DFT (PBE) run on monoclinic CdHg5S6 (Pm, no. 6) finished: volume = 26.7 Å3/atom
HSEsol run on Ga5AlPAs5 (Pm) finished: computed min. direct gap = 1.350 eV
SevenNet-0 (machine-learned potential) run on cubic perovskite CsTlCl3 (Fm-3m, no. 225), +3% strain applied along the [111] axis finished: total energy per atom referenced to zero strain = 0.803 meV atom⁻¹, uniaxial tensile stress (negative in compression) = 0.248 GPa
DFT (PBE) run on rutile SnO2, +2% (001) biaxial strain finished: average electron effective mass = 0.16 mₑ [experiment: unstrained SnO2 (P42/mnm): electron mass 0.3 m_e (density-of-states)]
r²SCAN+D3(BJ) run on trigonal ordered Ga0.5Al0.5Se0.5S0.5 (P3m1, no. 156), -1.2% (0001) biaxial strain finished: total energy per atom referenced to zero strain = 2.962 meV atom⁻¹, average in-plane stress (σxx + σyy)/2 (tensile > 0) = -1.677 GPa
DFT (PBE) run on LiBeP (P4/nmm), +1.5% biaxial strain in the (001) plane, other dimensions held finished: lowest optical phonon frequency at Γ (imaginary shown as negative) = 187.1 1/cm, direction-averaged optical dielectric constant = 8.252, directionally averaged long-wavelength refractive index = 2.873
DFT (PBE) run on monoclinic ScGaO3 (Cm, no. 8), -2.4% (010) biaxial strain finished: volume = 11.2 Å3/atom
r²SCAN0 run on rhombohedral Mg2TiGeO6 (R3, no. 146) finished: computed band gap Eg = 6.28 eV
MACE-MPA-0 (machine-learned potential) run on tetragonal ordered AlP0.25As0.75 (I-42m, no. 121) finished: lowest optical phonon frequency at Γ (imaginary shown as negative) = 110.8 1/cm
DFT-LDA run on trigonal HfSSe (P3m1, no. 156) (remark: doubtful: it includes the strain energy of another functional's geometry) finished: formation energy = -1.52 eV per atom
DFT (PBEsol) run on rhombohedral ordered In0.5Ga0.5Te (R3m, no. 160) (remark: doubtful: the gap is so narrow that the bands may be crossed or inverted) finished: computed band gap Eg = 0.04 eV
GW (G₀W₀@PBE) run on fluorite-type SrCl2 (Fm-3m, no. 225) finished: computed band gap Eg = 7.55 eV [experiment: band gap 7.5 eV]
rev-vdW-DF2 run on trigonal WNb3S7Se (P3m1, no. 156), at p = 1.5 GPa (remark: doubtful) finished: average DOS within approximately ±0.4 eV of the Fermi level = 0.532 states/eV per atom
DFT (PBE) run on tetragonal BaMnSb2 (I4/mmm, no. 139), +1.2% (001) biaxial strain (remark: not the ground state) finished: computed band gap Eg = 0.00 eV
SCAN run on HfWO5 (I4mm) (remark: doubtful: it includes the strain energy of another functional's geometry) finished: formation energy = -2.76 eV per atom
HSE06 hybrid DFT run on OsRuAl4 (C2/m) finished: computed min. direct gap = 1.168 eV
DFT (PBEsol) run on hexagonal GdAgPb (P6_3/mmc, no. 194) finished: highest spin magnetic moment among all atomic sites = 7.036 μB
GFN1-xTB (tight binding) run on wurtzite BP, -0.5% (0001) biaxial strain finished: volume = 11.9 Å3/atom [experiment: unstrained BP (F-43m): volume 11.68 Å³/atom (diffraction)]
DFT (PBE) run on rock-salt VH (Fm-3m) finished: D_calc = 5.622 g/cm3, mean nearest-neighbour (NN) spacing = 1.972 Å, a-axis lattice constant = 3.945 Å, average distance from the V site to its 6 nearest neighbors = 1.972 Å [experiment: VH (phase not stated): density 5.4 g/cm³]
PET-OMAD-S (machine-learned potential) run on tetragonal Sr3HfTiO7 (I4mm, no. 107), +2% (110) biaxial strain finished: volume = 14.0 Å3/atom
DFT (PBEsol) run on orthorhombic ordered Ta0.5Nb0.5As0.5P0.5 (Imm2, no. 44) finished: a-axis lattice constant = 3.360 Å, lattice constant b = 3.388 Å, c-axis length = 11.46 Å, D_calc = 9.665 g/cm3, mean nearest-neighbour (NN) spacing = 2.539 Å, minimum first-shell coordination distance d_min of P = 2.511 Å
DFT (PBEsol) run on rhombohedral K5CuSb2 (R-3m, no. 166), -2.4% (0001) biaxial strain finished: computed band gap Eg = 0.99 eV
PET-OMat-S (machine-learned potential) run on famatinite Cu3SbS4 (I-42m, no. 121), +3% (100) biaxial strain, out-of-plane dimension fixed finished: total energy per atom referenced to zero strain = 15.60 meV atom⁻¹, average in-plane stress (σxx + σyy)/2 (tensile > 0) = 3.941 GPa
DFT (PBE) run on monoclinic ordered Si0.5Ge0.375Sn0.125 (Pm, no. 6), +0.75% (100) biaxial strain finished: volume = 23.5 Å3/atom
PET-OMAD-S (machine-learned potential) run on rhombohedral ZnSnNAs (R3m, no. 160) finished: single-crystal elastic constant C11 = 96.95 GPa, single-crystal elastic constant C12 = 96.48 GPa, single-crystal elastic constant C13 = 64.48 GPa, single-crystal elastic constant C33 = 132.6 GPa, single-crystal elastic constant C44 = 27.34 GPa
GFN1-xTB (tight binding) run on rock-salt GaN (Fm-3m) finished: B0 = 115 GPa [experiment: bulk modulus 208 GPa (NaCl type, high-pressure phase, equation-of-state fit, high-pressure X-ray diffraction)]
DFT-LDA run on rock-salt HfC, [001]–[110] shear strain: +3.38% (remark: without LO-TO splitting) finished: highest optical phonon frequency at Γ = 471 1/cm
SevenNet-0 (machine-learned potential) run on orthorhombic ordered In0.75Al0.25Sb0.75As0.25 (Pmmm, no. 47), -0.8% strain applied along the [100] axis finished: total energy per atom referenced to zero strain = 0.232 meV atom⁻¹, uniaxial tensile stress (negative in compression) = -0.347 GPa
MACE-MPA-0 (machine-learned potential) run on trigonal Ru3Pt2 (P-3m1, no. 164) finished: formation energy = 0.65 eV per atom
rigid-ion Morse (force field) run on α-PbO2-type GeO2 finished: B0 = 278 GPa [experiment: bulk modulus 256 GPa (powder, diamond-anvil X-ray diffraction)]
PET-OMat-S (machine-learned potential) run on hexagonal Fe3TlS3 (P6_3/m, no. 176) finished: volume = 19.2 Å3/atom
DFT (PBE) run on rhombohedral ordered Mg0.2Zn0.8O (R3m, no. 160), -0.75% (0001) biaxial strain finished: a-axis lattice constant = 3.243 Å, c-axis length = 40.10 Å, D_calc = 4.990 g/cm3, mean nearest-neighbour (NN) spacing = 1.990 Å, minimum first-shell coordination distance d_min of O = 1.976 Å, longest O–neighbour distance in the first coordination sphere = 2.000 Å